NaTl2AlF6 (#225), (110) surface plane, slab thickness = 8.8 Å / HSEsol+SOC (remark: doubtful: it includes the strain energy of another functional's geometry) / surface energy σ: 0.34 J m⁻²
LiCu3TiTe4 (P-43m), Mn substituting for Li, 1 in 4 / HSE06 / theoretical max. energy gap near EF: 1.119 eV / total spin moment per cell: 4 μ_B / maximum local spin moment: 4.315 μ_B [expt.: undoped LiCu3TiTe4 (P-43m): band gap = 1.34 eV (powder, diffuse reflectance)]